Computed values

As measured, Au (Fm-3m) has a C44 of 40 GPa (single crystal), a plasma energy of 9.03 eV (Drude fit by eye to infrared optical constants), a Poisson's ratio of 0.42, a longitudinal speed of sound of 3240 m/s (293 K, hard drawn) and a transverse speed of sound of 1.2 km/s (polycrystal, 295 K). Within DFT-PBEsol, Au [Fm-3m] is found to have a stiffness matrix element C44 of 34.88 GPa, a free-carrier plasma energy averaged over all directions of 8.928 eV, a ⟨ρλ⟩ (orientational average) of 8.361 10⁻¹⁶ Ω m², a VRH Poisson's ratio of 0.435, a polycrystalline longitudinal elastic wave velocity vl of 3.278 km/s and a polycrystalline shear wave velocity of 1.109 km/s.